Calculated properties

In2STe2, sheet; PBE; mean nearest-neighbour distance 2.822 Å; z$_{max}$ − z$_{min}$ of the atomic positions 6.873 Å; unit-cell parameter a 4.106 Å; average distance from the In site to the atoms in its nearest-neighbour shell 2.869 Å
CuO (copper oxide) in Cmce, (001) plane strained biaxially by +2.4%; r²SCAN+rVV10; density of electronic states g(E) within roughly 0.2 eV on either side of the Fermi level 0.633 states/eV per atom
Pt$_{2}$Si (platinum silicide) in P6$_{3}$/mmc; PBEsol; volume per atom 14.6 A^3/atom [experimental value: Pt2Si (I4/mmm): volume = 15.49 Å³/atom (diffraction)]
rock-salt NbN; LDA; density of electronic states g(E) within roughly 0.2 eV on either side of the Fermi level 0.501 states/eV per atom
rock-salt TiN in Fm-3m; WC; volume per atom 9.4 A^3/atom [experimental value: volume = 9.51 Å³/atom (diffraction)]
YAlAs2 in P4/mmm, on the lattice of ScAlAs2; PBEsol; C$_{33}$ 254.4 GPa; C$_{44}$ 15.72 GPa; Poisson's ratio (Hill) 0.329
In$_{2}$GaAlN$_{4}$ (indium gallium aluminum nitride) in Ama2; PBEsol (remark: doubtful: it relaxed to a cell whose proportions differ from the given one's by over 8%); volume per atom 13.1 A^3/atom
Cd2SSe in P3m1, +0.75% biaxial strain in the (11-20) plane; HSE06@PBE; calculated E$_{g}$^dir 1.513 eV
HfW5N6 in P-6m2; PBEsol; volume per atom 10.3 A^3/atom
B1 MgS; r²SCAN; Poisson's ratio (Hill) 0.222; aggregate compressional wave velocity V$_{P}$ 7.818 km s⁻¹; polycrystalline transverse sound velocity 4.676 km s⁻¹; Debye temperature from elastic constants 593.3 K
Zr$_{6}$CN$_{3}$ in R3, +1.5% uniaxial strain parallel to [0001]; PBE; density of electronic states g(E) within roughly 0.2 eV on either side of the Fermi level 0.629 states/eV per atom; elastic strain energy 2.883 meV/atom; uniaxial stress (tension positive) 4.304 GPa
Hg2SSe in P3m1; PBE (remark: doubtful); Hill shear modulus 13.38 GPa; polycrystalline Young's modulus (Hill) 36.50 GPa; C$_{11}$ 63.33 GPa; C$_{12}$ 39.68 GPa; C$_{13}$ 30.30 GPa; C$_{33}$ 76.32 GPa
LaPtSb (lanthanum platinum antimonide) in P-6m2; PBE; lowest optical-branch frequency at the BZ center (negative for an imaginary mode) -40.06 1/cm
rutile HfO2 in P42/mnm; AM05 (remark: doubtful: it includes the strain energy of another functional's geometry); E$_{f}$ -3.46 eV/atom [experimental value: HfO2 (phase not stated): formation enthalpy = -1118 kJ/mol]
PbSn$_{4}$Te$_{5}$ (lead tin telluride) in I4/mmm; PET-MAD-S 1.6 (machine-learned potential); E$_{f}$ -0.33 eV/atom
LiAsSe$_{2}$ in Cm; LDA; hole effective mass (harmonic mean over directions) 0.270 m₀
GeHfO4 in P312; r²SCAN; m$_{e}$* 0.69 m₀
Ir$_{3}$O$_{4}$ (iridium oxide) in Fd-3m; r²SCAN; magnetization M 0.00 Bohr magnetons per atom
GdGa$_{2}$AlO$_{6}$ (gadolinium gallium aluminum oxide) in R3; PBEsol; E$_{f}$ -2.58 eV/atom
PbZnSeTe in P3m1; LDA (remark: doubtful: the gap is so narrow that the bands may be inverted); hole effective mass (harmonic mean over directions) 0.334 m₀
HfNb$_{2}$TiSi$_{8}$ (hafnium niobium titanium silicide) in Cm; SevenNet-0 (machine-learned potential); volume per atom 15.3 A^3/atom
RhPb in P63/mmc, on the lattice of RhSn; PET-OMat-S (machine-learned potential); lowest optical-branch frequency at the BZ center (negative for an imaginary mode) 117.7 1/cm
CsW$_{3}$O$_{9}$ (cesium tungsten oxide) in P6/mmm, under an applied pressure of 5 GPa; PBEsol; calculated electronic band gap 0.00 eV
TiGe (titanium germanide) in Fm-3m; PBEsol; density of electronic states g(E) within roughly 0.2 eV on either side of the Fermi level 0.317 states/eV per atom; ⟨v$_{F}$⟩ 3.560 10⁵ m/s; direction-averaged Drude plasma frequency 2.453 eV; ⟨ρλ⟩ (orientational average) 31.92 10⁻¹⁶ Ω m²
Sn$_{2}$S$_{2}$SeTe, two-dimensional crystal; HSE06 (remark: doubtful: the cells may differ in a second way, such as a distortion that only some of them made, so their differences needn't come from the stated change); WF 5.25 eV
Li$_{4}$Tl$_{2}$CSe in R-3m; LAK; density of electronic states g(E) within roughly 0.2 eV on either side of the Fermi level 0.222 states/eV per atom
Hf3Nb2O10 in I4/mmm, +1.2% biaxial strain in the (001) plane; r²SCAN; perpendicular strain ε$_{⊥}$ along the (001) normal -0.554 %
HfZr$_{2}$CN$_{2}$ in P3m1; r²SCAN; volume per atom 12.2 A^3/atom
PbZrO$_{3}$ (lead zirconium oxide) in Amm2, (010) plane strained biaxially by -1.6%; r²SCAN; unit-cell parameter a 4.071 Å; lattice constant b 5.969 Å; length of lattice vector c 5.926 Å; density 7.989 g/cc; mean nearest-neighbour distance 2.093 Å; shortest bond length from Zr to its first coordination sphere 2.020 Å [experimental value: PbZrO3 (Amm2): a = 4.134, b = 5.89, c = 5.897 Å (diffraction, on the paper's own axes); unstrained PbZrO3 (Pbam): density = 8.3 g/cm³]
MnCoPtNi intermetallic in Pmmm, (001) plane strained biaxially by +1.5%; r²SCAN; magnetization M 1.71 Bohr magnetons per atom
MgSiCSe in R3m; LDA (remark: doubtful: the gap is so narrow that the bands may be inverted); m$_{e}$* 0.12 m₀
CdTiNSb in P3m1; TPSS; m$_{e}$* 0.45 m₀